Simulation summary

Calculations on FeB-type TiSi (space group Pnma, No. 62) (under +3.6% shear between [100] and [010]) with PBE yield a mean distance to the nearest neighbour of 2.466 Å, a shortest distance from Si to its first shell of neighbours of 2.394 Å and a longest distance from Si to its first shell of neighbours of 2.768 Å.
With PBEsol, we obtain for Bi2VAsO8 (space group I-4) (-0.8% biaxial strain in the (110) plane) (remark: doubtful) a hole mass (harmonic mean over directions) of 1.226 m_e.
Calculations on orthorhombic W₂MoO₉ (space group Cmmm, No. 65) ((001) plane strained biaxially by -2.25%) with PET-MAD-S 1.6 (machine-learned potential) yield an energy relative to the unstrained cell of 22.79 meV/atom and a mean in-plane stress, positive in tension of -11.31 GPa.
With r2SCAN, we obtain for cubic perovskite CsCdF3 (space group Pm-3m) (remark: without LO-TO splitting) a highest zone-center phonon frequency of 386 cm⁻¹.
With PBEsol, we obtain for HfIn (space group Pm-3m) a lattice constant a of 3.480 Å, a density of 11.55 g/cm³ and a mean distance to the nearest neighbour of 3.014 Å.
Calculations on trigonal GaIn₂N₃ (space group P3m1, No. 156) with PBEsol yield a volume of 14 Å³ per atom.
Calculations on orthorhombic Nb₃Mo₃PtAl (space group Pmm2, No. 25) with PBEsol yield a lattice constant a of 5.011 Å, a lattice constant b of 5.044 Å, a lattice constant c of 5.043 Å, a density of 10.27 g/cm³, a mean distance to the nearest neighbour of 2.572 Å and a shortest distance from Nb to its first shell of neighbours of 2.506 Å.
With r²SCAN+D3(BJ), we obtain for tetragonal MgSnO₂ (space group P4mm, No. 99) a volume of 17 Å³ per atom.
Calculations on Mg3CdO4 (space group Pm-3m) (on the lattice of Mg3ZnO4) with PBE yield a mean distance to the nearest neighbour of 2.136 Å and a mean distance from the Cd site to its 6 nearest neighbours of 2.136 Å.
Calculations on wurtzite ZnS (space group P6₃mc, No. 186) ((0001) plane strained biaxially by +1.2%) with Stillinger-Weber (force field) yield a volume of 20 Å³ per atom. When unstrained ZnS (P63mc) is measured, the volume is 19.81 Å³/atom (diffraction).
With r²SCAN+rVV10, we obtain for trigonal SnReSeTe₃ (space group P3m1, No. 156) a density of states within about 0.2 eV of the Fermi level of 0.614 states/eV per atom.
Calculations on orthorhombic BaTeSe (space group Fmmm, No. 69) ((010) plane strained biaxially by -1%) with PET-OMat-S (machine-learned potential) yield a volume of 36 Å³ per atom.
With r²SCAN+D3(BJ), we obtain for Mo4SSe7 (space group Pm) (-2% uniaxial strain along [100]) a volume of 20 Å³ per atom.
With PBEsol, we obtain for kalsilite (KAlSiO₄) (space group P6₃, No. 173) ((0001) plane strained biaxially by -1%) a lattice constant a of 5.107 Å, a lattice constant c of 8.835 Å, a density of 2.632 g/cm³, a mean distance to the nearest neighbour of 1.828 Å, a shortest distance from O to its first shell of neighbours of 1.628 Å and a longest distance from O to its first shell of neighbours of 1.749 Å. In the lab, unstrained KAlSiO4 (kalsilite, P63) shows a = 5.16, c = 8.69 Å. In the lab, unstrained KAlSiO4 (kalsilite, hexagonal, P63) shows a density of 2.59 g/cm³ (293 K).
With HSE06@PBE, we obtain for monoclinic GeSi₂N₄ (space group P2₁/m, No. 11) a calculated band gap of 5.2 eV.
With PBEsol, we obtain for triclinic InGa₂Sb₃As₂P₄ (space group P1, No. 1) a formation energy of 0.0 eV per atom.
Calculations on orthorhombic VMoN₂ (space group Pmm2, No. 25) with MACE-MPA-0 (machine-learned potential) yield a volume of 9 Å³ per atom.
Calculations on wurtzite AlAs (space group P63mc) with PBEsol yield a bulk modulus of 72 GPa. Experiment gives AlAs (zincblende, F-43m) a bulk modulus of 77 GPa.
Calculations on La2FeAlO6 (space group P4/mmm) with WC yield a density of states within about 0.2 eV of the Fermi level of 0.253 states/eV per atom and a spin polarisation near the Fermi level of -56.10 %.
Calculations on WSe3 (space group P-421m) (+1.6% biaxial strain in the (001) plane, other dimensions held) with GFN1-xTB (tight binding) (remark: doubtful: it relaxed to a cell whose proportions differ from the given one's by over 8%) yield a calculated band gap of 0.6 eV.
Calculations on trigonal Ca₆P₃Br₂Cl (space group P31m, No. 157) with LAK yield a mean electron effective mass of 0.82 electron masses.
With optB88-vdW, we obtain for NbWMo2Se8 (space group Imm2) a density of states within about 0.4 eV of the Fermi level of 0.266 states/eV per atom.
Calculations on 4H-SiC (space group P63mc) (+3% uniaxial strain along [0001]) with PBE+D3(BJ) yield a hole mass (harmonic mean over directions) of 0.676 m_e. Experiment gives unstrained SiC (4H, P63mc) a hole mass of 1 m_e (300 K).
Calculations on rhombohedral VBiAl₂O₆ (space group R3, No. 146) with PET-OMat-S (machine-learned potential) yield a volume of 11 Å³ per atom.